Relaxed structures from a DFT study of interstitial Co in HfSiO4 (I41/amd)

They can include metastable forms and reference structures, such as a clean host or a free molecule. Learned potentials proposed many of the starting structures, and made any amorphous part.

A periodic cell (CoHf16O64Si16, charge +3), relaxed in r2SCAN with forces of up to 0.43 eV/Å left:
97
Lattice="6.5812 -6.5812 5.9708 6.5812 6.5812 5.9708 -6.5812 -6.5812 5.9708" pbc="T T T"
Co 1.636 0.132 1.488
O -1.2 -1.706 2.625
O 1.263 -1.414 2.624
Si -0.004 -1.59 3.722
Hf 3.376 1.659 3.752
O 3.336 -0.445 4.124
O 3.301 -2.881 4.157
O 0.079 -2.841 4.748
O -0.03 -0.384 4.806
Hf 0.018 -4.932 5.189
Si 3.294 -1.644 5.233
O -2.116 -4.874 5.527
O 2.051 1.629 5.536
O 2.056 -4.95 5.646
O 4.468 -4.965 5.63
O 4.5 1.66 5.621
O -4.641 -5.167 6.074
O 2.07 -1.641 6.297
O 4.505 -1.649 6.309
Hf 6.402 4.795 6.626
Si -3.153 -4.878 6.725
Si 3.264 -4.941 6.733
Hf -0.002 -1.653 6.716
Hf 6.571 -1.64 6.723
Si 3.247 1.641 6.658
O -0.048 -6.154 7.105
O -0.017 -3.729 7.099
O 6.416 -3.727 7.091
O 6.582 0.415 7.11
O 6.638 2.842 7.117
O 6.38 -6.211 7.162
O 3.257 0.431 7.748
O 3.245 2.855 7.746
O -3.108 -6.212 7.754
O 3.32 -6.154 7.812
O -3.142 -3.728 7.827
O 3.29 -3.729 7.819
Hf 3.265 -8.22 8.216
Si 0.009 -4.941 8.185
Si 6.426 -4.878 8.193
Hf 3.274 -1.655 8.202
Si 6.609 1.617 8.189
Hf -3.128 -8.369 8.292
O -1.162 -8.276 8.633
O 1.235 -8.208 8.614
O 5.336 -1.667 8.639
O 7.774 -1.69 8.609
O -1.234 -1.648 8.609
O 1.204 -1.642 8.619
O 7.914 -5.165 8.845
O 5.377 1.652 9.235
O -1.195 -4.964 9.288
O 1.218 -4.95 9.271
O 7.799 1.612 9.291
O 5.389 -4.875 9.391
Hf 3.352 1.646 9.559
Si 0.053 -8.245 9.716
Hf 3.256 -4.934 9.731
Si 6.565 -1.671 9.702
Si -0.021 -1.644 9.683
Hf 9.847 1.599 9.716
O 3.237 -9.484 10.112
O 3.306 -7.027 10.112
O 9.812 -2.883 10.105
O 3.302 -0.383 10.112
O 9.845 -0.449 10.105
O 3.192 -2.84 10.168
O 0.04 -9.465 10.783
O 0.008 -7.031 10.784
O -0.028 -2.88 10.76
O 6.619 -2.903 10.777
O -0.061 -0.446 10.793
O 6.548 -0.447 10.778
Hf -0.103 -11.504 11.164
Si 3.289 -8.251 11.187
Hf 0.01 -4.983 11.17
Si 9.799 -1.663 11.173
Si 3.277 -1.59 11.194
Hf 6.501 -4.936 11.329
O 2.055 -4.969 11.599
O 4.477 -4.929 11.654
O 4.518 -8.25 12.25
O 2.079 -8.273 12.279
O 4.473 -1.707 12.291
O 11.015 -1.694 12.255
O 8.619 -1.627 12.277
O 2.011 -1.413 12.295
Si 3.246 -4.965 12.7
Hf 6.588 -1.64 12.676
O 6.599 -6.149 13.141
O 6.611 -3.727 13.142
O 3.271 -6.168 13.778
O 3.217 -3.74 13.772
Hf 3.283 -8.221 14.163
Si 6.607 -4.941 14.232
O 5.354 -4.923 15.268
O 7.804 -4.953 15.353

A periodic cell (CoHf16O64Si16, charge +3, atomic moments summing to 2 μB), relaxed in r2SCAN with forces of up to 0.42 eV/Å left:
97
Lattice="6.5812 -6.5812 5.9708 6.5812 6.5812 5.9708 -6.5812 -6.5812 5.9708" pbc="T T T"
Co 1.634 0.211 1.482
O -1.213 -1.702 2.621
O 1.239 -1.464 2.61
Si -0.011 -1.599 3.715
Hf 3.374 1.678 3.759
O 3.298 -2.87 4.149
O 3.315 -0.434 4.107
O 0.058 -2.838 4.757
O -0.027 -0.381 4.789
Hf 0.024 -4.929 5.183
Si 3.287 -1.63 5.221
O -2.092 -4.863 5.519
O 2.051 1.638 5.539
O 4.472 -4.954 5.625
O 2.058 -4.94 5.638
O 4.498 1.666 5.617
O -4.615 -5.12 6.009
O 2.064 -1.633 6.288
O 4.502 -1.632 6.296
Hf 6.415 4.798 6.633
Si 3.264 -4.931 6.725
Si -3.136 -4.847 6.705
Hf -0.004 -1.643 6.714
Hf 6.567 -1.625 6.714
Si 3.247 1.647 6.659
O -0.046 -6.145 7.101
O -0.019 -3.718 7.098
O 6.425 -3.71 7.086
O 6.584 0.422 7.102
O 6.627 2.844 7.108
O 6.383 -6.18 7.167
O -3.114 -6.181 7.738
O 3.257 0.44 7.749
O 3.246 2.862 7.746
O 3.314 -6.146 7.803
O -3.155 -3.71 7.818
O 3.287 -3.719 7.808
Hf 3.261 -8.215 8.212
Si 0.005 -4.931 8.18
Si 6.404 -4.846 8.2
Hf 3.273 -1.644 8.193
Si 6.603 1.622 8.183
Hf -3.146 -8.366 8.272
O -1.174 -8.258 8.624
O 1.228 -8.2 8.606
O 5.337 -1.655 8.63
O 7.776 -1.678 8.602
O -1.233 -1.632 8.61
O 1.204 -1.633 8.618
O 7.884 -5.12 8.895
O 5.372 1.654 9.228
O -1.203 -4.955 9.28
O 1.211 -4.94 9.268
O 7.796 1.626 9.282
O 5.361 -4.862 9.386
Hf 3.342 1.648 9.562
Si 0.043 -8.23 9.704
Hf 3.246 -4.928 9.722
Si 6.566 -1.661 9.694
Si -0.019 -1.63 9.685
Hf 9.846 1.612 9.71
O 3.236 -9.48 10.111
O 3.298 -7.018 10.105
O 9.818 -2.87 10.103
O 3.21 -2.838 10.148
O 3.295 -0.381 10.117
O 9.845 -0.434 10.103
O 0.031 -9.45 10.773
O 0.004 -7.017 10.774
O -0.029 -2.871 10.757
O 6.615 -2.896 10.766
O -0.046 -0.434 10.8
O 6.553 -0.439 10.772
Hf -0.106 -11.485 11.146
Si 3.285 -8.241 11.179
Hf 0.005 -4.97 11.166
Si 3.279 -1.599 11.19
Si 9.807 -1.649 11.17
Hf 6.507 -4.932 11.313
O 2.054 -4.955 11.594
O 4.478 -4.926 11.648
O 4.511 -8.237 12.246
O 2.076 -8.259 12.274
O 4.481 -1.701 12.283
O 11.022 -1.677 12.253
O 8.625 -1.62 12.271
O 2.03 -1.465 12.296
Si 3.248 -4.959 12.693
Hf 6.589 -1.634 12.67
O 6.593 -6.141 13.126
O 6.606 -3.719 13.13
O 3.266 -6.16 13.774
O 3.223 -3.738 13.769
Hf 3.283 -8.207 14.167
Si 6.603 -4.933 14.217
O 5.352 -4.916 15.259
O 7.799 -4.943 15.336

A periodic cell (CoHf16O64Si16, charge +1, atomic moments summing to 2 μB), relaxed in r2SCAN with forces of up to 0.12 eV/Å left:
97
Lattice="6.5812 -6.5812 5.9708 6.5812 6.5812 5.9708 -6.5812 -6.5812 5.9708" pbc="T T T"
Co 1.644 0.081 1.51
O -1.22 -1.68 2.662
O 1.227 -1.616 2.672
Si -0.012 -1.637 3.748
Hf 3.333 1.674 3.759
O 3.307 -0.42 4.141
O 3.307 -2.853 4.166
O 0.024 -2.853 4.817
O -0.021 -0.409 4.811
Hf 0.021 -4.925 5.224
Si 3.293 -1.626 5.239
O 4.486 -4.907 5.629
O -2.049 -4.849 5.59
O 2.074 1.65 5.618
O 4.504 1.661 5.65
O 2.07 -4.932 5.652
O -4.514 -4.996 5.766
O 2.072 -1.626 6.311
O 4.509 -1.621 6.315
Si -3.185 -4.859 6.72
Si 3.285 -4.923 6.731
Hf 0 -1.635 6.731
Hf 6.583 -1.62 6.73
Si 3.276 1.655 6.721
Hf 6.49 4.872 6.69
O -0.013 -6.139 7.141
O 0.001 -3.706 7.143
O 6.537 -3.688 7.127
O 6.587 0.434 7.134
O 6.588 2.854 7.131
O 6.315 -6.118 7.163
O -3.025 -6.12 7.785
O 3.303 -6.138 7.81
O -3.246 -3.688 7.824
O 3.29 -3.707 7.809
O 3.277 0.441 7.804
O 3.27 2.87 7.802
Hf 3.282 -8.213 8.227
Si 0.005 -4.923 8.22
Si 6.475 -4.858 8.23
Hf 3.289 -1.637 8.219
Si 6.586 1.642 8.216
Hf -3.199 -8.292 8.26
O -1.176 -8.242 8.639
O 1.235 -8.204 8.634
O -1.219 -1.623 8.636
O 1.217 -1.626 8.639
O 5.359 -1.64 8.641
O 7.794 -1.634 8.632
O 7.804 -4.999 9.184
O -1.196 -4.907 9.322
O 1.22 -4.931 9.298
O 5.364 1.649 9.277
O 7.798 1.651 9.299
O 5.339 -4.849 9.362
Si 0.034 -8.218 9.72
Hf 3.27 -4.925 9.729
Si -0.002 -1.625 9.712
Si 6.58 -1.639 9.715
Hf 9.865 1.645 9.719
Hf 3.304 1.655 9.689
O 3.262 -9.444 10.134
O 3.303 -7.002 10.128
O 3.264 -2.851 10.132
O 9.846 -2.852 10.127
O 3.311 -0.408 10.14
O 9.864 -0.419 10.129
O 0.023 -9.433 10.794
O 0.008 -7 10.791
O -0.016 -2.854 10.785
O 6.612 -2.864 10.787
O -0.014 -0.42 10.81
O 6.569 -0.423 10.795
Hf -0.044 -11.488 11.189
Si 3.292 -8.219 11.207
Hf 0.008 -4.937 11.201
Hf 6.565 -4.928 11.234
Si 3.302 -1.637 11.203
Si 9.838 -1.636 11.201
O 2.073 -4.929 11.623
O 4.507 -4.929 11.645
O 2.077 -8.217 12.289
O 4.513 -8.222 12.281
O 4.511 -1.681 12.287
O 11.048 -1.662 12.281
O 2.064 -1.615 12.281
O 8.638 -1.622 12.288
Si 3.285 -4.94 12.706
Hf 6.59 -1.634 12.697
O 6.595 -6.139 13.119
O 6.602 -3.713 13.12
O 3.284 -6.148 13.787
O 3.283 -3.728 13.791
Hf 3.289 -8.201 14.189
Si 6.595 -4.926 14.203
O 5.367 -4.921 15.272
O 7.798 -4.931 15.304

A periodic cell (CoHf16O64Si16, charge -1), relaxed in r2SCAN with forces of up to 0.11 eV/Å left:
97
Lattice="6.5812 -6.5812 5.9708 6.5812 6.5812 5.9708 -6.5812 -6.5812 5.9708" pbc="T T T"
Co 1.645 0.142 1.503
O 1.208 -1.723 2.641
O -1.214 -1.645 2.626
Si -0.016 -1.655 3.721
Hf 3.273 1.631 3.732
O 3.292 -2.889 4.157
O 3.265 -0.458 4.172
O -0.035 -2.868 4.807
O 0.034 -0.433 4.787
Hf -0.083 -4.943 5.245
Si 3.282 -1.674 5.24
O -4.516 -4.561 5.411
O 2.034 -4.943 5.646
O 4.469 -4.936 5.604
O 4.504 1.615 5.632
O -2.178 -4.997 5.655
O 2.066 1.586 5.694
O 2.064 -1.684 6.311
O 4.501 -1.663 6.312
Si -3.515 -4.964 6.689
Si 3.273 -4.943 6.701
Hf -0.012 -1.652 6.702
Hf 6.577 -1.696 6.722
Si 3.302 1.613 6.726
Hf 6.528 4.872 6.67
O 6.39 -6.183 7.036
O -0.016 -6.16 7.14
O -0.033 -3.73 7.126
O 6.585 -3.739 7.122
O 6.577 0.391 7.141
O 6.539 2.815 7.117
O 3.286 -6.163 7.777
O -3.31 -3.742 7.794
O 3.306 -3.732 7.79
O 3.32 0.401 7.804
O 3.302 2.85 7.782
O -3.095 -6.189 7.88
Hf 3.295 -8.229 8.197
Si 6.79 -4.957 8.231
Si -0.002 -4.94 8.217
Hf 3.285 -1.655 8.215
Si 6.568 1.613 8.213
Hf -3.25 -8.294 8.251
O -1.195 -8.245 8.626
O 1.23 -8.246 8.632
O -1.228 -1.662 8.607
O 1.208 -1.682 8.605
O 7.786 -1.668 8.641
O 5.353 -1.647 8.628
O 5.451 -5 9.261
O -1.196 -4.93 9.316
O 1.239 -4.941 9.271
O 5.356 1.633 9.301
O 7.786 1.644 9.283
O 7.784 -4.538 9.509
Si 0.012 -8.242 9.705
Hf 3.356 -4.946 9.671
Si -0.009 -1.671 9.678
Si 6.561 -1.642 9.714
Hf 9.849 1.613 9.699
Hf 3.27 1.675 9.697
O 3.376 -9.39 10.046
O 3.284 -6.992 10.114
O 3.308 -2.87 10.107
O 9.909 -2.874 10.115
O 3.241 -0.435 10.132
O 9.843 -0.446 10.109
O 0.01 -0.456 10.747
O -0.053 -9.454 10.773
O 0.01 -7.026 10.78
O -0.018 -2.885 10.762
O 6.471 -2.803 10.846
O 6.571 -0.408 10.776
Hf -0.008 -11.527 11.177
Si 3.294 -8.225 11.175
Hf 0.004 -4.966 11.187
Hf 6.581 -4.903 11.188
Si 3.288 -1.659 11.197
Si 9.844 -1.662 11.183
O 2.065 -4.939 11.605
O 4.495 -4.948 11.587
O 2.067 -8.253 12.247
O 4.502 -8.233 12.261
O 2.064 -1.729 12.275
O 8.627 -1.667 12.258
O 11.052 -1.661 12.263
O 4.487 -1.65 12.291
Si 3.283 -4.971 12.675
Hf 6.56 -1.647 12.694
O 6.533 -6.178 13.085
O 6.552 -3.731 13.104
O 3.274 -6.193 13.747
O 3.312 -3.769 13.772
Hf 3.278 -8.279 14.167
Si 6.55 -4.966 14.161
O 7.785 -4.988 15.195
O 5.347 -4.963 15.254

A periodic cell (CoHf16O64Si16, charge -3), relaxed in r2SCAN with forces of up to 0.22 eV/Å left:
97
Lattice="6.5812 -6.5812 5.9708 6.5812 6.5812 5.9708 -6.5812 -6.5812 5.9708" pbc="T T T"
Co 1.556 -0.214 2.489
O 1.307 -2.127 2.574
O -1.213 -1.674 2.663
Si 0.104 -1.388 3.662
Hf 3.102 1.621 3.706
O 3.338 -2.881 4.127
O 3.368 -0.439 4.151
O 0.056 -2.729 4.781
O -0.203 -0.377 4.976
Hf -0.028 -4.814 5.175
Si 3.319 -1.664 5.202
O 4.396 -4.839 5.539
O -4.527 -5.017 5.599
O -2.106 -4.923 5.625
O 2.015 -4.943 5.625
O 4.474 1.616 5.62
O 2.042 1.564 5.684
O 4.521 -1.692 6.304
O 2.098 -1.636 6.278
Si -3.341 -4.999 6.703
Si 3.255 -4.944 6.682
Hf 6.594 -1.728 6.741
Hf -0.016 -1.606 6.669
Si 3.289 1.612 6.713
Hf 6.623 5.041 6.77
O 6.088 -6.068 6.904
O 6.498 2.826 7.046
O -0.035 -6.125 7.111
O 6.668 -3.774 7.133
O -0.026 -3.702 7.102
O 6.558 0.394 7.142
O -3.194 -6.266 7.723
O 3.266 -6.17 7.752
O -3.349 -3.783 7.782
O 3.274 -3.738 7.765
O 3.318 0.407 7.805
O 3.275 2.841 7.779
Hf -3.227 -8.374 8.147
Hf 3.357 -8.247 8.193
Si -0.034 -4.916 8.199
Hf 3.299 -1.672 8.181
Si 6.556 1.66 8.166
Si 6.773 -5.119 8.253
O -1.154 -8.249 8.605
O 1.265 -8.215 8.628
O 1.239 -1.667 8.594
O 5.372 -1.654 8.61
O -1.215 -1.648 8.608
O 7.802 -1.618 8.652
O 1.213 -4.942 9.245
O 7.785 1.668 9.24
O 5.381 -4.979 9.274
O -1.252 -4.919 9.268
O 5.351 1.695 9.272
O 7.67 -4.282 9.55
Si 0.042 -8.226 9.7
Hf 3.35 -4.969 9.656
Si 0.019 -1.664 9.675
Si 6.567 -1.599 9.717
Hf 3.271 1.626 9.698
Hf 9.847 1.633 9.673
O 3.277 -9.471 10.108
O 3.312 -7.038 10.118
O 3.338 -2.893 10.056
O 9.906 -2.856 10.098
O 3.328 -0.457 10.096
O 9.883 -0.427 10.118
O 0 -2.892 10.715
O 0.053 -0.431 10.717
O 6.583 -0.332 10.742
O 0.008 -9.444 10.777
O 0.008 -7.016 10.775
O 6.409 -2.711 10.888
Hf -0.077 -11.533 11.232
Si 3.29 -8.262 11.189
Hf -0.045 -4.925 11.168
Hf 6.552 -4.845 11.178
Si 3.317 -1.694 11.151
Si 9.883 -1.657 11.185
O 2.049 -4.985 11.585
O 4.474 -4.944 11.583
O 2.085 -1.766 12.173
O 8.647 -1.66 12.241
O 2.065 -8.256 12.259
O 4.47 -8.314 12.3
O 4.51 -1.676 12.254
O 11.077 -1.679 12.272
Si 3.264 -5.022 12.652
Hf 6.581 -1.595 12.688
O 6.576 -3.7 13.108
O 6.576 -6.152 13.167
O 3.275 -6.236 13.732
O 3.342 -3.836 13.745
Hf 3.288 -8.287 14.183
Si 6.581 -4.916 14.19
O 7.812 -4.903 15.238
O 5.355 -4.93 15.256

A periodic cell (CoHf16O64Si16, charge -2, atomic moments summing to 1 μB), relaxed in r2SCAN with forces of up to 0.19 eV/Å left:
97
Lattice="6.5812 -6.5812 5.9708 6.5812 6.5812 5.9708 -6.5812 -6.5812 5.9708" pbc="T T T"
Co 1.746 0.148 1.796
O 1.228 -1.697 2.636
O -1.209 -1.632 2.629
Hf 3.125 1.578 3.609
Si -0.001 -1.614 3.716
O 3.3 -2.905 4.162
O 3.346 -0.479 4.173
O -0.02 -2.844 4.792
O 0.037 -0.411 4.802
Hf -0.102 -4.923 5.237
Si 3.305 -1.685 5.238
O -4.532 -4.744 5.451
O -2.18 -4.973 5.628
O 2.016 -4.945 5.647
O 4.441 -4.93 5.591
O 2.057 1.542 5.666
O 4.519 1.599 5.668
O 2.077 -1.683 6.301
O 4.511 -1.691 6.325
Si -3.49 -5.01 6.739
Si 3.257 -4.954 6.698
Hf 6.587 -1.705 6.737
Hf -0.008 -1.639 6.69
Si 3.29 1.595 6.707
Hf 6.521 4.92 6.656
O 6.363 -6.175 6.971
O -0.023 -6.151 7.139
O -0.044 -3.723 7.118
O 6.585 -3.74 7.125
O 6.578 0.399 7.144
O 6.547 2.842 7.117
O -2.855 -6.264 7.787
O 3.276 -6.179 7.768
O -3.247 -3.724 7.762
O 3.297 -3.745 7.789
O 3.294 0.39 7.805
O 3.271 2.836 7.771
Hf 3.299 -8.251 8.19
Si -0.028 -4.931 8.222
Hf 3.292 -1.665 8.216
Si 6.561 1.631 8.201
Hf -3.198 -8.288 8.259
Si 6.85 -4.95 8.27
O -1.154 -8.296 8.629
O 1.25 -8.236 8.63
O -1.222 -1.659 8.593
O 1.214 -1.692 8.596
O 5.354 -1.644 8.628
O 7.782 -1.635 8.651
O 5.444 -5.012 9.264
O -1.211 -4.908 9.329
O 1.23 -4.94 9.259
O 5.344 1.649 9.284
O 7.775 1.657 9.28
O 7.697 -4.257 9.571
Si 0.042 -8.248 9.714
Hf 3.358 -4.96 9.67
Si -0.007 -1.674 9.664
Si 6.552 -1.626 9.723
Hf 9.832 1.608 9.693
Hf 3.258 1.65 9.703
O 3.337 -9.418 10.061
O 3.288 -7.01 10.108
O 3.294 -2.885 10.106
O 9.909 -2.882 10.091
O 3.268 -0.455 10.123
O 9.851 -0.448 10.116
O 0.005 -0.448 10.713
O -0.014 -9.458 10.784
O 0.019 -7.031 10.783
O -0.012 -2.872 10.763
O 6.571 -0.378 10.772
O 6.38 -2.744 10.889
Hf -0.04 -11.534 11.193
Si 3.295 -8.237 11.177
Hf -0.037 -4.959 11.178
Hf 6.568 -4.854 11.183
Si 3.283 -1.675 11.197
Si 9.841 -1.686 11.169
O 2.053 -4.953 11.596
O 4.483 -4.951 11.594
O 4.511 -8.225 12.248
O 8.621 -1.682 12.245
O 2.076 -8.264 12.255
O 2.045 -1.671 12.253
O 4.477 -1.701 12.293
O 11.045 -1.687 12.258
Si 3.264 -4.978 12.673
Hf 6.55 -1.63 12.696
O 6.531 -6.177 13.1
O 6.564 -3.729 13.1
O 3.266 -6.199 13.747
O 3.283 -3.774 13.766
Hf 3.281 -8.292 14.174
Si 6.547 -4.959 14.164
O 7.777 -4.968 15.199
O 5.333 -4.949 15.247

A periodic cell (CoHf16O64Si16, atomic moments summing to 1.1 μB), relaxed in r2SCAN with forces of up to 0.17 eV/Å left:
97
Lattice="6.5812 -6.5812 5.9708 6.5812 6.5812 5.9708 -6.5812 -6.5812 5.9708" pbc="T T T"
Co 1.802 0.135 1.672
O -1.204 -1.629 2.641
O 1.22 -1.71 2.678
Si -0.013 -1.659 3.747
Hf 3.348 1.65 3.741
O 3.318 -2.873 4.185
O 3.309 -0.436 4.192
O -0.029 -2.865 4.831
O 0 -0.427 4.804
Hf -0.062 -4.937 5.257
Si 3.294 -1.652 5.261
O -4.518 -4.668 5.479
O -2.14 -4.953 5.646
O 4.491 -4.928 5.643
O 2.066 1.641 5.639
O 2.048 -4.933 5.656
O 4.505 1.654 5.653
O 2.064 -1.655 6.319
O 4.507 -1.636 6.339
Si -3.419 -4.956 6.717
Si 3.274 -4.921 6.724
Hf -0.009 -1.645 6.731
Hf 6.583 -1.621 6.725
Si 3.277 1.649 6.722
Hf 6.54 4.895 6.707
O 6.486 -6.117 7.145
O -0.02 -3.713 7.145
O 6.545 -3.677 7.127
O 6.573 0.437 7.146
O 6.56 2.856 7.14
O -0.007 -6.147 7.159
O 3.296 -6.136 7.807
O -3.293 -3.724 7.816
O 3.283 -3.704 7.808
O 3.279 0.435 7.799
O 3.285 2.876 7.789
O -2.91 -6.158 7.892
Hf 3.299 -8.206 8.218
Si 0.002 -4.923 8.228
Si 6.533 -4.857 8.22
Hf 3.285 -1.629 8.233
Si 6.571 1.646 8.23
Hf -3.197 -8.281 8.281
O -1.158 -8.249 8.631
O 1.25 -8.21 8.639
O -1.221 -1.635 8.645
O 1.209 -1.63 8.631
O 5.357 -1.631 8.65
O 7.792 -1.634 8.627
O 7.787 -4.952 9.275
O 1.229 -4.924 9.294
O 5.349 -4.882 9.315
O 5.356 1.653 9.306
O 7.784 1.651 9.306
O -1.173 -4.875 9.351
Si 0.039 -8.207 9.716
Hf 3.278 -4.916 9.72
Si 0.001 -1.624 9.715
Si 6.582 -1.636 9.715
Hf 9.846 1.631 9.72
Hf 3.273 1.691 9.71
O 3.354 -9.386 10.076
O 3.298 -6.975 10.136
O 9.868 -2.862 10.128
O 3.263 -2.843 10.138
O 3.276 -0.406 10.136
O 9.859 -0.431 10.123
O -0.015 -9.417 10.787
O 0.013 -6.99 10.79
O 6.606 -2.862 10.781
O 0.011 -2.841 10.8
O 0.008 -0.41 10.799
O 6.574 -0.426 10.801
Hf -0.012 -11.474 11.152
Si 3.301 -8.209 11.196
Hf 0.007 -4.925 11.21
Hf 6.571 -4.933 11.21
Si 3.3 -1.623 11.211
Si 9.856 -1.644 11.199
O 2.068 -4.922 11.629
O 4.5 -4.931 11.624
O 2.073 -8.228 12.263
O 4.508 -8.22 12.286
O 4.519 -1.68 12.279
O 2.074 -1.597 12.301
O 8.649 -1.636 12.283
O 11.076 -1.64 12.273
Si 3.286 -4.95 12.705
Hf 6.587 -1.638 12.697
O 6.548 -6.152 13.091
O 6.569 -3.715 13.093
O 3.276 -6.17 13.774
O 3.29 -3.744 13.793
Hf 3.287 -8.25 14.177
Si 6.553 -4.934 14.165
O 7.775 -4.94 15.219
O 5.35 -4.93 15.261

A periodic cell (CoHf16O64Si16, charge +2, atomic moments summing to 1 μB), relaxed in r2SCAN with forces of up to 0.25 eV/Å left:
97
Lattice="6.5812 -6.5812 5.9708 6.5812 6.5812 5.9708 -6.5812 -6.5812 5.9708" pbc="T T T"
Co 1.664 0.163 1.523
O -1.216 -1.696 2.651
O 1.232 -1.592 2.658
Si -0.008 -1.637 3.743
Hf 3.362 1.672 3.757
O 3.315 -0.433 4.123
O 3.313 -2.868 4.166
O 0.03 -2.857 4.808
O -0.016 -0.404 4.804
Hf 0.026 -4.936 5.212
Si 3.293 -1.631 5.234
O -2.043 -4.856 5.566
O 4.494 -4.943 5.64
O 2.055 1.639 5.572
O 4.498 1.66 5.64
O 2.075 -4.938 5.654
O -4.529 -5.003 5.81
O 2.071 -1.635 6.304
O 4.506 -1.625 6.313
Si 3.287 -4.93 6.737
Si -3.163 -4.84 6.698
Hf 0 -1.655 6.728
Hf 6.576 -1.633 6.726
Si 3.253 1.649 6.693
Hf 6.452 4.827 6.678
O -0.019 -6.153 7.128
O 0.005 -3.721 7.135
O 6.478 -3.714 7.105
O 6.583 0.418 7.127
O 6.606 2.84 7.128
O 6.392 -6.179 7.169
O -3.077 -6.156 7.745
O 3.318 -6.144 7.818
O -3.184 -3.702 7.826
O 3.299 -3.717 7.821
O 3.256 0.439 7.781
O 3.25 2.861 7.78
Hf 3.273 -8.22 8.225
Si 0.014 -4.938 8.207
Si 6.453 -4.869 8.209
Hf 3.283 -1.638 8.214
Si 6.59 1.623 8.21
Hf -3.177 -8.333 8.276
O -1.177 -8.253 8.635
O 1.231 -8.209 8.625
O 5.35 -1.665 8.643
O 7.787 -1.667 8.621
O -1.222 -1.643 8.633
O 1.212 -1.632 8.634
O 7.9 -5.118 8.949
O -1.194 -4.943 9.307
O 1.221 -4.945 9.294
O 5.362 1.644 9.259
O 7.795 1.629 9.3
O 5.38 -4.867 9.383
Si 0.036 -8.229 9.717
Hf 3.262 -4.923 9.733
Si 6.576 -1.667 9.71
Si -0.006 -1.635 9.708
Hf 9.857 1.622 9.728
Hf 3.312 1.655 9.654
O 3.258 -9.452 10.125
O 3.301 -7.006 10.124
O 9.834 -2.868 10.121
O 3.321 -0.396 10.125
O 9.857 -0.435 10.124
O 3.213 -2.844 10.166
O 0.025 -9.446 10.787
O 0.006 -7.014 10.789
O -0.008 -2.868 10.785
O 6.628 -2.902 10.775
O -0.031 -0.432 10.808
O 6.561 -0.449 10.791
Hf -0.05 -11.493 11.166
Si 3.291 -8.226 11.202
Hf 0.007 -4.962 11.195
Si 9.826 -1.65 11.194
Si 3.289 -1.603 11.206
Hf 6.523 -4.946 11.297
O 2.06 -4.95 11.618
O 4.487 -4.931 11.652
O 2.078 -8.239 12.288
O 4.514 -8.225 12.273
O 4.494 -1.705 12.292
O 11.042 -1.678 12.274
O 8.633 -1.628 12.287
O 2.045 -1.452 12.306
Si 3.26 -4.953 12.708
Hf 6.59 -1.641 12.689
O 6.582 -6.149 13.128
O 6.592 -3.725 13.127
O 3.277 -6.155 13.79
O 3.244 -3.732 13.783
Hf 3.29 -8.208 14.183
Si 6.589 -4.937 14.214
O 5.355 -4.923 15.272
O 7.793 -4.941 15.311

A periodic cell (CoHf16O64Si16, charge +2, atomic moments summing to 2.9 μB), relaxed in r2SCAN with forces of up to 0.40 eV/Å left:
97
Lattice="6.5812 -6.5812 5.9708 6.5812 6.5812 5.9708 -6.5812 -6.5812 5.9708" pbc="T T T"
Co 1.636 0.111 1.489
O -1.226 -1.715 2.637
O 1.219 -1.556 2.625
Si -0.018 -1.637 3.725
Hf 3.347 1.665 3.752
O 3.299 -2.876 4.148
O 3.3 -0.444 4.108
O 0.038 -2.861 4.782
O -0.03 -0.413 4.791
Hf 0.019 -4.94 5.2
Si 3.284 -1.641 5.221
O -2.068 -4.864 5.547
O 2.061 -4.951 5.639
O 4.474 -4.942 5.616
O 2.061 1.629 5.575
O 4.498 1.647 5.63
O -4.568 -5.059 5.884
O 2.065 -1.643 6.292
O 4.5 -1.635 6.295
Si -3.159 -4.86 6.706
Si 3.273 -4.943 6.721
Hf -0.005 -1.655 6.717
Hf 6.572 -1.637 6.715
Si 3.259 1.636 6.688
Hf 6.428 4.806 6.657
O -0.032 -6.159 7.117
O -0.014 -3.727 7.118
O 6.465 -3.707 7.101
O 6.582 0.413 7.112
O 6.599 2.831 7.114
O 6.324 -6.16 7.164
O -3.051 -6.161 7.753
O 3.304 -6.159 7.8
O -3.191 -3.708 7.818
O 3.286 -3.728 7.8
O 3.262 0.426 7.776
O 3.253 2.849 7.773
Hf 3.265 -8.23 8.215
Si 0 -4.943 8.196
Si 6.431 -4.86 8.212
Hf 3.278 -1.657 8.201
Si 6.588 1.614 8.196
Hf -3.154 -8.359 8.262
O -1.174 -8.272 8.628
O 1.229 -8.218 8.615
O 5.344 -1.66 8.629
O 7.782 -1.668 8.611
O -1.227 -1.636 8.623
O 1.208 -1.643 8.625
O 7.841 -5.059 9.035
O 5.361 1.634 9.247
O 1.212 -4.951 9.278
O -1.201 -4.942 9.302
O 7.793 1.625 9.284
O 5.341 -4.865 9.371
Hf 3.315 1.635 9.632
Si 0.039 -8.24 9.709
Hf 3.254 -4.94 9.719
Si 6.57 -1.664 9.697
Si -0.011 -1.641 9.697
Hf 9.853 1.612 9.711
O 3.242 -9.475 10.121
O 3.297 -7.027 10.111
O 3.233 -2.861 10.135
O 9.828 -2.874 10.109
O 3.303 -0.412 10.127
O 9.85 -0.442 10.113
O 0.026 -9.456 10.778
O 0.003 -7.023 10.775
O -0.026 -2.876 10.77
O 6.613 -2.894 10.768
O -0.027 -0.444 10.811
O 6.558 -0.446 10.778
Hf -0.075 -11.497 11.165
Si 3.284 -8.245 11.191
Hf 0.003 -4.97 11.177
Si 9.815 -1.658 11.18
Si 3.291 -1.637 11.192
Hf 6.537 -4.947 11.258
O 2.062 -4.956 11.605
O 4.493 -4.947 11.642
O 2.072 -8.25 12.278
O 4.511 -8.242 12.259
O 4.498 -1.715 12.28
O 11.028 -1.691 12.261
O 2.054 -1.556 12.293
O 8.626 -1.637 12.274
Si 3.267 -4.968 12.693
Hf 6.589 -1.65 12.676
O 6.594 -6.156 13.113
O 6.603 -3.732 13.115
O 3.272 -6.169 13.776
O 3.255 -3.751 13.774
Hf 3.283 -8.218 14.171
Si 6.595 -4.946 14.201
O 7.794 -4.953 15.313
O 5.357 -4.935 15.258
